First-principles data

At the r2SCAN+rVV10 level, gold(I) sulfide (Pn-3m) shows a cell volume per atom of 24 Å3/atom. In the lab, it shows a volume of 21.09 Å³/atom (diffraction).
At the r2SCAN+U level, TaVO5 (P21/c) shows a cell volume per atom of 16 Å3/atom. Experimentally, TaVO5 (Pnma) has a volume of 16.19 Å³/atom (diffraction).
According to DFT (r2SCAN), wurtzite manganese(II) oxide (P63mc) has a cell volume per atom of 13 Å3/atom. Experiment gives it a volume of 13.26 Å³/atom (diffraction).
At the DFT (r2SCAN) level, Zn2OSe (I-42d) shows a cell volume per atom of 16 Å3/atom.
According to r2SCAN+U, CuPtGe2O7 (C2/m) has a cell volume per atom of 10 Å3/atom.
According to DFT (r2SCAN), Nb2Mo2C3 (Pmn21) has a cell volume per atom of 12 Å3/atom.
At the DFT (r2SCAN) level, Sc4TaNb3O16 (Pmm2) shows a cell volume per atom of 12 Å3/atom.
At the r2SCAN+U level, Rb4Cu2HgO4 (Pbam) shows a cell volume per atom of 23 Å3/atom.
According to r2SCAN+rVV10, HfZrAsTe (R3m) has a cell volume per atom of 22 Å3/atom.
According to rev-vdW-DF2, Ag5Sb2 (R-3m) has a cell volume per atom of 20 Å3/atom.
According to r2SCAN+rVV10, Th2SCl2 (R-3m) has a cell volume per atom of 26 Å3/atom.
At the r2SCAN+U level, MgCrRhO4 (Imma) shows a cell volume per atom of 11 Å3/atom.
According to r2SCAN+U, WMoO3 (R3c) has a cell volume per atom of 12 Å3/atom.
At the DFT (r2SCAN) level, AgCu2Sc3S6 (P31m) shows a cell volume per atom of 19 Å3/atom.
At the DFT (r2SCAN) level, TlAuGeTe3 (Cmcm) shows a cell volume per atom of 28 Å3/atom.
At the DFT (r2SCAN) level, cobalt digermanide (Fm-3m) shows a cell volume per atom of 15 Å3/atom.